Calculated properties

Formula, Space group, experimental value, Theory, Result
tetragonal AuSbSn, P4/nmm, -, DFT-PBEsol, computed energy gap 0.00 eV
PbBr2, Fm-3m, "PbBr2 (Pnma): band gap = 4.1 eV (8 K, two-photon excitation spectroscopy)", revPBE0, computed direct band gap 4.638 eV